Computed values

compound & symmetry & system & measured & theory & remark & result \\
\hline
WMoRh2 & I4/mmm & neutral Mo-on-W antisite, 32-atom cell, from the pure elements & - & TM & doubtful: it includes the strain energy of another functional's geometry & formation energy E$_{f}$ -0.05 eV \\
PuGa3 & R-3m & - & a = 6.178, c = 28.031 Å (β) & DFT (PBEsol) & - & lattice constant a 6.007 Å; c-axis lattice parameter 28.20 Å \\
rutile VO2 & P42/mnm & - & a = 4.53, c = 2.869 Å (VO2 (R), rutile, polycrystal) & DFT (PBEsol) & - & lattice constant a 4.536 Å; c-axis lattice parameter 2.802 Å \\
Ge3As2P & C2/m & sheet, 2 layers & - & r2SCAN+D3(BJ) & - & cleavage energy E$_{cl}$ 0.37 J/m² \\
Pb$_{5}$Sn$_{2}$Se$_{7}$ & P-1 & Bi atom occupying a Sn lattice site, 1 out of 4 & - & DFT-LDA & doubtful: it includes the strain energy of another functional's geometry & ΔE$_{sub}$ 0.56 eV \\
LaPt$_{2}$Zn$_{2}$ & I4/mmm & - & - & MS-PBEl & doubtful: it includes the strain energy of another functional's geometry & formation enthalpy -0.81 eV/atom \\
IrSn & P-3m1 & vanadium atom occupying a Sn lattice site, 1 out of 18 & - & HSE06 hybrid DFT & - & ΔE$_{sub}$ 0.66 eV \\
PtNiGe & P4/nmm & neutral antisite Ni on the Ge sublattice, cell size N$_{atoms}$ = 24 & - & r2SCAN meta-GGA & - & electronic DOS in a window of about ±0.4 eV centered on the Fermi energy 0.411 states/eV per atom; spin polarization ratio near the Fermi energy -34.75 %; total spin magnetic moment of the cell 2.083 Bohr magnetons; highest spin magnetic moment among all atomic sites 0.982 Bohr magnetons \\
TiTaWAl & P4mm & (1 1 0) facet, 9.2 Å thick film & - & MS-PBEl & - & work function Φ 4.74 eV \\
ZnScAlSnN$_{4}$ & Pm & - & - & DFT-LDA & - & atomic volume 12.6 Å³ per atom \\
Fe$_{2}$AlGe & P4/mmm & neutral antisite Al on the Ge sublattice, cell size N$_{atoms}$ = 32 & - & DFT (PBEsol) & - & average outward displacement of the defect's nearest neighbors 0.038 Å; maximum host-atom displacement 0.060 Å \\
Pt$_{3}$Ag$_{5}$ & R-3m & neutral vacancy on the Pt sublattice, cell size N$_{atoms}$ = 32 & - & r2SCAN meta-GGA & - & electronic DOS in a window of about ±0.4 eV centered on the Fermi energy 0.401 states/eV per atom \\
Ti$_{4}$Ga$_{5}$Sn & P4/m & - & - & DFT (PBEsol) & - & electronic DOS in a window of about ±0.4 eV centered on the Fermi energy 0.538 states/eV per atom \\
aragonite CaCO$_{3}$ & Pnma & (0 0 1) facet, 11.9 Å thick film & - & HISS & - & calculated VBM–CBM gap 6.36 eV \\
Ga3Al3P4As2 & Cm & - & - & HSE06 hybrid DFT & - & calculated max. energy gap near E$_{F}$ 2.122 eV; calculated E$_{LUMO}$ − E$_{HOMO}$ 2.122 eV \\
RbGaSbH & P3m1 & (11-20) facet, 10.9 Å thick film & - & DFT-LDA & - & ionization energy 4.16 eV \\
Ni$_{2}$SnAs & Pmmn & - & - & MACE-MPA-0 (machine-learned potential) & - & B$_{0}$ 118 GPa \\
LaAg$_{2}$Si$_{2}$ & I4/mmm & - & volume = 19.63 Å³/atom (diffraction) & r2SCAN meta-GGA & - & atomic volume 19.8 Å³ per atom \\
Sr$_{6}$PdNi & P-31c & - & - & rMS-RPBEl & - & calculated E$_{LUMO}$ − E$_{HOMO}$ 0.000 eV \\
CaNiSi$_{3}$ & I4mm & (1 0 0) facet, 8.1 Å thick film & - & BEEF-vdW & - & electronic DOS in a window of about ±0.2 eV centered on the Fermi energy 0.412 states/eV per atom \\
Hf$_{2}$IrNi$_{3}$Si$_{4}$ & P-4m2 & - & - & r2SCAN meta-GGA & - & lattice constant a 3.734 Å; c-axis lattice parameter 9.859 Å \\
Pb$_{2}$Sn$_{2}$SSe$_{3}$ & P4mm & - & - & HLE16 & - & conduction-band effective mass 0.20 m_0 \\
NbFeIrAl & F-43m & - & - & DFT-LDA & - & electronic DOS in a window of about ±0.4 eV centered on the Fermi energy 0.610 states/eV per atom; spin polarization ratio near the Fermi energy 61.52 %; highest spin magnetic moment among all atomic sites 0.962 Bohr magnetons \\
Ru$_{2}$Cl$_{5}$I & Amm2 & - & - & DFT (PBEsol) & - & electronic DOS in a window of about ±0.4 eV centered on the Fermi energy 0.707 states/eV per atom \\